{"compound": "HfSe3", "space_group": "P2_1/m", "method": "HISS", "calculated band gap [eV]": 1.30, "lab value": "optical gap 1.02 eV (ZrSe3 type, diffuse reflectance spectroscopy)"}
{"compound": "YCuOTe", "space_group": "P4/nmm", "method": "DFT-PBEsol", "bulk modulus [GPa]": 84}
{"compound": "CuAuCo2", "space_group": "P4/mmm", "method": "TPSS", "remark": "doubtful: it includes the strain energy of another functional's geometry", "formation energy [eV per atom]": 0.20}
{"compound": "HgAg2SiSe4", "space_group": "Pmn2_1", "system": "lattice parameters set to Ag2HgSiS4 values", "method": "LC-ωPBE", "calculated smallest direct gap [eV]": 6.048}
{"compound": "FrRbAg2Te2", "space_group": "P-3m1", "system": "+1.12% shear strain between [11-20] and [1-100]", "method": "DFT-HSE06", "lowest optical phonon at the zone centre (negative if imaginary) [cm⁻¹]": 32.81}
{"compound": "YCd2BiO6", "space_group": "R3", "method": "DFT-HSE06", "lattice constant a [Å]": 5.667, "lattice constant c [Å]": 14.89, "density [g/cm³]": 7.444, "mean distance to the nearest neighbour [Å]": 2.133}
{"compound": "Mg4PbSeTe4", "space_group": "I4/mmm", "system": "under an applied pressure of 4 GPa", "method": "HISS+SOC", "volume [Å³ per atom]": 25.0}
{"compound": "cubic SrCl2", "system": "-3% biaxial strain parallel to (001)", "method": "DFT-PBEsol", "density [g/cm³]": 3.322, "mean distance to the nearest neighbour [Å]": 2.954, "shortest distance from Cl to its first shell of neighbours [Å]": 2.954, "longest distance from Cl to its first shell of neighbours [Å]": 2.954, "strain normal to the (001) plane [%]": 1.899, "lab value": "unstrained SrCl2 (Fm-3m): density 3.05 g/cm³ (288 to 298 K)"}
{"compound": "HfTi4ZrN6", "space_group": "P4/mmm", "method": "DFT-PBEsol", "remark": "without LO-TO splitting", "highest zone-center phonon [cm⁻¹]": 615}
{"compound": "Sn2SiGeSe8", "space_group": "P-1", "method": "PET-OMat-S+D3(BJ) (machine-learned potential)", "formation energy [eV per atom]": -0.29}
{"compound": "BiSbTe2Br2", "space_group": "Pm", "method": "MACE-MPA-0+D3(BJ) (machine-learned potential)", "bulk modulus [GPa]": 24}
{"compound": "Be2KCsBr6", "space_group": "Cm", "system": "+1.5% biaxial strain parallel to (100)", "method": "mBEEF", "volume [Å³ per atom]": 34.4}
{"compound": "Zn2Cu4Y", "space_group": "I4/mmm", "system": "+1.5% biaxial strain parallel to (001)", "method": "DFT-r2SCAN", "lowest optical phonon at the zone centre (negative if imaginary) [cm⁻¹]": 96.16}
{"compound": "InRu3Nb2", "space_group": "P4/mmm", "method": "DFT-r2SCAN", "density [g/cm³]": 10.43, "mean distance to the nearest neighbour [Å]": 2.716, "lattice constant a [Å]": 3.185, "lattice constant c [Å]": 9.475, "mean distance from the Nb site to its 8 nearest neighbours [Å]": 2.713}
{"compound": "Al3In2N4Sb", "space_group": "Cm", "method": "DFT-PBEsol", "calculated band gap [eV]": 0.00}
{"compound": "AuLu2O2", "space_group": "I4/mmm", "method": "r2SCAN+rVV10", "volume [Å³ per atom]": 16.4}
{"compound": "GaCsH4", "space_group": "F-43m", "method": "DFT (LDA)", "formation energy [eV per atom]": -0.29}
{"compound": "La2Mg3Ba", "space_group": "P4/mmm", "system": "-4.5% uniaxial strain parallel to [110]", "method": "DFT-HSE06", "remark": "without LO-TO splitting", "highest zone-center phonon [cm⁻¹]": 214}
{"compound": "InSb", "space_group": "I4/m", "system": "lattice parameters set to InBi values", "method": "DFT-HSE06", "calculated band gap [eV]": 0.00, "lab value": "unstrained InSb (zinc blende, F-43m): band gap 0.23 eV (literature experimental data extrapolated to 0 K)"}
{"compound": "Ga2Pd2MgCa", "space_group": "P-3m1", "method": "DFT-HSE06", "density of states within about 0.2 eV of the Fermi level [states/eV per atom]": 0.314}
{"compound": "LaCa2N2", "space_group": "C2/m", "method": "DFT-HSE06", "density of states within about 0.4 eV of the Fermi level [states/eV per atom]": 0.139}
{"compound": "Ba2KSbO", "space_group": "P4/mmm", "method": "MACE-MPA-0 (machine-learned potential)", "volume [Å³ per atom]": 31.4}
{"compound": "Li4PdY", "space_group": "F-43m", "method": "r2SCAN-L", "density of states within about 0.2 eV of the Fermi level [states/eV per atom]": 0.860}
{"compound": "CrSrF6", "space_group": "R-3m", "method": "WC", "density of states within about 0.2 eV of the Fermi level [states/eV per atom]": 0.791, "spin polarisation near the Fermi level [%]": 100, "largest spin moment on one atom [μB]": 1.865}